Task: estimate the HSE06 result for SnAu in P-6m2.
Answer: calculated energy band gap 0.0 eV
When SnAu (B8_1, P63/mmc) is measured, the band gap is 0 eV (a metal, no gap).

Task: estimate the optB88-vdW result for MoNb2Hf in P4/mmm (+4.5% shear deformation between [001] and [100]).
Answer: calculated energy band gap 0.0 eV

Q: What does HSE06 give for YIn2ScN4 in R3m?
A: The calculated energy band gap is 2.2 eV.

Task: estimate the PBEsol result for Hg4Mg2Se5S in Cm (ε_biax = +1.5% in the (100) plane).
Answer: calculated energy band gap 0.2 eV

Q: What does HISS give for GeSiCSn in Cc (at 2.5 GPa)?
A: The calculated energy band gap is 0.7 eV.

Q: What does HSE06 give for Ga5N2As2Sb in R3m (ε_biax = +2% in the (0001) plane, all other strains zero)?
A: The calculated energy band gap is 0.0 eV.

Q: What does HLE17 give for TeSbBr in P3m1?
A: The calculated energy band gap is 1.3 eV.

Q: What does LDA give for Ti4HfS10 in C2/m (ε_biax = -0.8% in the (001) plane)?
A: The calculated energy band gap is 0.0 eV.

Q: What does GW (G₀W₀@HSE06) give for Mg2NH in R-3m?
A: The calculated energy band gap is 2.6 eV.

Task: estimate the PBEsol result for IrCoRu2Mo2Si6 in Fmm2.
Answer: calculated energy band gap 0.0 eV

Q: What does HISS give for AlGe in Cm?
A: The calculated energy band gap is 0.0 eV.

Q: What does MS1 give for Nb2C in P-3m1 (-3.6% axial strain along [0001] at fixed cross-section)?
A: The calculated energy band gap is 0.0 eV.
In the lab, unstrained NbC0.5 (alloy, orthorhombic) shows a band gap of 0 eV (a metal, no gap).

Task: estimate the HSE06 result for LiLa2AuO2Te2 in P-4m2.
Answer: calculated energy band gap 2.1 eV

Q: What does DD-r2SCANH give for RbInAsH in P3m1?
A: The calculated energy band gap is 1.6 eV.

Task: estimate the r2SCAN result for LiSbTe2 in P4mm (remark: doubtful: the gap is so narrow that the bands may be crossed or inverted).
Answer: calculated energy band gap 0.1 eV

Task: estimate the HSE06 result for RbCsSi2H4 in P1.
Answer: calculated energy band gap 2.9 eV

Q: What does LDA give for MoWPbSrO8 in I-4?
A: The calculated energy band gap is 3.2 eV.

Task: estimate the PBEsol+DMFT result for Ru5TaSi4 in P4/mmm (ε_biax = +1.5% in the (110) plane).
Answer: calculated energy band gap 0.0 eV

Task: estimate the WC result for Na2PH in I4mm.
Answer: calculated energy band gap 1.3 eV

Q: What does HSE06 give for In5P3As2 in Imm2?
A: The calculated energy band gap is 1.0 eV.
When In5P3As2 (alloy, F-43m) is measured, the band gap is 0.93 eV (film, 4 K, photoluminescence).

Task: estimate the HSE06 result for Ca2ThS4 in Cmmm (-4.5% uniaxial strain along [001], other dimensions held).
Answer: calculated energy band gap 3.2 eV

Task: estimate the B1WC result for Zn2Mg2SSe3 in P3m1 (-1% uniaxial strain parallel to [11-20]).
Answer: calculated energy band gap 2.5 eV

Q: What does PBEsol+D3(BJ) give for IO2F in Cc (+3% biaxial strain in the (010) plane, other dimensions held) (remark: doubtful: this method may have relaxed the cell to another structure than the given one)?
A: The calculated energy band gap is 1.9 eV.

Q: What does HSE06 give for Sn2MgPb2S5 in R-3m (lattice parameters set to Pb2CdSn2S5 values)?
A: The calculated energy band gap is 0.5 eV.

Task: estimate the HSE06 result for Au5Sn2 in P4/mmm.
Answer: calculated energy band gap 0.0 eV

Task: estimate the HSE06 result for Sn2Pb3Se4Te in R3m (remark: doubtful: the cell's symmetry or starting geometry may have kept it from a lower structure).
Answer: calculated energy band gap 0.5 eV

Task: estimate the evGW0@r2SCAN result for Zn3MgSe2Te2 in P3m1 (lattice parameters set to CdZn3Se2Te2 values).
Answer: calculated energy band gap 1.8 eV

Task: estimate the HSE06 result for PbAl4Ni in P4/mmm.
Answer: calculated energy band gap 0.0 eV

Q: What does HSE12 give for CuCa2SrBa in P4/mmm?
A: The calculated energy band gap is 0.0 eV.

Task: estimate the HSE06 result for BaHgAsH in P4/nmm (remark: doubtful: it relaxed to a cell whose proportions differ from the given one's by over 8%).
Answer: calculated energy band gap 0.0 eV

Task: estimate the HISS result for AgCuB2S2Se2 in C2.
Answer: calculated energy band gap 3.1 eV

Task: estimate the HISS+SOC result for NbAs2 in C2/m (ε_biax = +3% in the (100) plane).
Answer: calculated energy band gap 0.0 eV
In experiments on unstrained NbAs2 (C2/m), the band gap is 0 eV (a metal, no gap).